| crystal | symmetry | case | theory | remark | result | measured |
|---|---|---|---|---|---|---|
| Al1 Hf1 Ni1 Pd1 | F-43m | - | SevenNet-l3i5 (machine-learned potential) | without LO-TO splitting | highest optical phonon frequency at Γ 243 cm-1 | - |
| Cu1 Hg5 | P4/mmm | - | DFT-PBEsol | - | DOS near E_F (about ±0.2 eV) 0.337 states/eV per atom | - |
| ordered Si0.5Ge0.125Sn0.375 | Pmm2 | - | DFT-HSE06 | - | calculated minimum direct band gap 0.502 eV | - |
| O8 P1 V1 Y2 | I-4m2 | - | DFT (LDA) | - | CBM effective mass 1.64 m_0 | - |
| Pt4S2Se5Te | P3m1 | +0.5% biaxial strain in the (0001) plane | TM | - | calculated band-gap energy 0.0 eV | - |
| Al3 Hf1 Mn1 Ti1 Zr1 | P3m1 | - | mBEEF | doubtful | formation energy per atom -0.3 eV/atom | - |
| zinc-blende CdSe | F-43m | -1.2% biaxial strain in the (110) plane | SCAN+rVV10 | - | energy relative to the unstrained structure 1.642 meV/atom; mean in-plane stress σ_∥ (positive = tensile) -0.627 GPa | - |
| Br6 In2 K1 Lu1 | R3 | - | HISS+SOC | - | mean atomic volume 38 Å^3/atom | - |
| B7P2As3Sb2 | R3m | - | DFT-r2SCAN | without LO-TO splitting | highest optical phonon frequency at Γ 779 cm-1 | - |
| α-MgH2 | P42/mnm | - | DFT (LDA) | - | mean atomic volume 10 Å^3/atom | volume 10.27 Å³/atom (diffraction) |
| ordered Ba0.5Ca0.5MoN | P-4m2 | - | DFT-HSE06 | doubtful: it includes the strain energy of another functional's geometry | formation energy per atom -0.1 eV/atom | - |
| Ba2 Cu1 Pd1 | R3m | - | DFT-PBEsol | - | frequency of the lowest Γ-point optical mode (negative values denote imaginary frequencies) 51.85 cm-1 | - |
| Ag1 Au1 Rb2 Te2 | C2/m | - | mTASK | - | hole conductivity effective mass (directional harmonic mean) 0.696 m_0 | - |
| Br6 Cd1 Li2 Sn1 | R3 | -1.5% biaxial strain in the (10-10) plane | EV93 | - | calculated minimum direct band gap 2.932 eV | - |
| Cu1 Li1 Sc2 Se4 | I-42m | - | DFT-r2SCAN | - | CBM effective mass 1.33 m_0 | - |
| Ga2 La1 Sc1 | P4/mmm | -0.5% uniaxial strain along [001] | DFT-r2SCAN | - | mean transverse normal strain 0.161 % | - |
| HfPtPdZn | I-4m2 | - | DFT-PBEsol | doubtful | ρ_ph(300 K) in the ab plane 31.62 μΩ cm; c-axis ρ_e-ph at room temperature 159.5 μΩ cm; electron-phonon mass enhancement parameter λ 0.167; electron mean free path (EMFP) at room temperature 14.95 nm | - |
| NiAuIn2 | P-3m1 | - | DFT-HSE06 | - | B_0 93 GPa | - |
| ordered Mg0.5Cd0.5S0.75Te0.25 | Cmmm | - | MS-PBEl | - | formation energy per atom -0.8 eV/atom | - |
| copper germanium sulphide | P31m | - | DFT-PBEsol | - | mean atomic volume 18 Å^3/atom | - |
| ordered RbGaSi0.5Ge0.5 | P-6m2 | +1% biaxial strain in the (0001) plane | DFT (LDA) | - | mean atomic volume 28 Å^3/atom | - |
| potassium tantalum oxide | R-3 | - | HSE06+BSE | - | ground-state direct-exciton binding energy 1.479 eV; optical gap (lowest bright exciton) 4.868 eV; real part of the complex refractive index at 589 nm with excitonic effects 1.978 | KTaO3 (Pm-3m): refractive index 2.2256 (single crystal, at 633 nm, refractive index at 1539 nm) |
| Ga2C | P-3m1 | - | WC | - | DOS near E_F (about ±0.2 eV) 0.206 states/eV per atom; Fermi-surface average of v_F 8.720 10⁵ m/s | - |
| ordered Sn0.3Si0.7 | I-4m2 | - | DFT-HSE06 | - | frequency of the lowest Γ-point optical mode (negative values denote imaginary frequencies) 39.69 cm-1 | - |